C, two-dimensional (2D) nanosheet by r2SCAN (remark: without LO-TO splitting) → highest optical phonon frequency at Γ 1597 1/cm
Pb2SnNb3O9 [P-3m1] by PBEsol (remark: without LO-TO splitting) → highest optical phonon frequency at Γ 670 1/cm
hexagonal close-packed Ru by PBEsol (remark: without LO-TO splitting) → highest optical phonon frequency at Γ 266 1/cm
HgCu$_7$S$_6$Te$_2$ [P3m1] by SevenNet-0 (machine-learned potential) (remark: without LO-TO splitting) → highest optical phonon frequency at Γ 330 1/cm
CdTi$_4$P$_4$S [I4/mmm] by MACE-MPA-0 (machine-learned potential) (remark: without LO-TO splitting) → highest optical phonon frequency at Γ 338 1/cm
Sc3BSn [Pm-3m], +2% uniaxial strain along [111], other dimensions held by PBE (remark: without LO-TO splitting) → highest optical phonon frequency at Γ 460 1/cm
cassiterite (SnO$_2$), (001) plane strained biaxially by -1.6% by rigid-ion Morse (force field) (remark: without LO-TO splitting) → highest optical phonon frequency at Γ 895 1/cm; vs experiment: unstrained SnO2 (rutile, P42/mnm): highest zone-centre phonon 782 cm⁻¹ (single crystal, B2g)
TlAlPAs [Pmm2] by LDA (remark: without LO-TO splitting) → highest optical phonon frequency at Γ 407 1/cm
BiVO$_4$ [P$\bar{4}$m2] by WC (remark: without LO-TO splitting) → highest optical phonon frequency at Γ 557 1/cm; vs experiment: BiVO4 (C2/c): highest zone-centre phonon 831 cm⁻¹ (295 K, Raman scattering)
Pt$_2$CuAl$_6$ [I4/mmm], under biaxial strain of +1.5% in the (001) plane, other dimensions fixed by PBE (remark: without LO-TO splitting) → highest optical phonon frequency at Γ 282 1/cm
CTiO4 [I41/amd] by MACE-MPA-0 (machine-learned potential) (remark: without LO-TO splitting) → highest optical phonon frequency at Γ 959 1/cm
Sr$_2$ZrSnO$_6$ [I4/m] by rigid-ion Morse (force field) (remark: without LO-TO splitting) → highest optical phonon frequency at Γ 903 1/cm
SnZnO2 [P4mm] by SevenNet-l3i5+D3(BJ) (machine-learned potential) (remark: without LO-TO splitting) → highest optical phonon frequency at Γ 499 1/cm
Sr3Mg3N4 [P2/m] by PET-OMat-S (machine-learned potential) (remark: without LO-TO splitting) → highest optical phonon frequency at Γ 692 1/cm
Ge$_3$Si [P$\bar{6}$m2], -2% [0001] uniaxial strain by PBE (remark: without LO-TO splitting) → highest optical phonon frequency at Γ 453 1/cm
BaHfZn$_2$ [P4/mmm], -1% [110] uniaxial strain by PBEsol (remark: without LO-TO splitting) → highest optical phonon frequency at Γ 151 1/cm
rocksalt NaF by vdW-DF-cx (remark: without LO-TO splitting) → highest optical phonon frequency at Γ 237 1/cm; vs experiment: highest zone-centre phonon 250.5 cm⁻¹
CoGaAl [F-43m] by PBE (remark: without LO-TO splitting) → highest optical phonon frequency at Γ 281 1/cm
LuNbO$_4$ [P$\bar{4}$m2] by PBEsol (remark: without LO-TO splitting) → highest optical phonon frequency at Γ 656 1/cm
Ta$_2$As$_3$P [Cm], +1% [001] uniaxial strain by PET-OMat-S (machine-learned potential) (remark: without LO-TO splitting) → highest optical phonon frequency at Γ 319 1/cm
Fe$_9$PtPd$_2$ [Cmmm] by PET-OMat-S (machine-learned potential) (remark: without LO-TO splitting) → highest optical phonon frequency at Γ 270 1/cm
TiGe [F$\bar{4}$3m] by PBE (remark: without LO-TO splitting) → highest optical phonon frequency at Γ 244 1/cm
W2CrTeO12 [Imm2] by PET-OMat-S (machine-learned potential) (remark: without LO-TO splitting) → highest optical phonon frequency at Γ 1002 1/cm
La4N2Se3 [Pnnm] by MACE-MPA-0+D3(BJ) (machine-learned potential) (remark: doubtful: it relaxed to a cell whose proportions differ from the given one's by over 8%; without LO-TO splitting) → highest optical phonon frequency at Γ 444 1/cm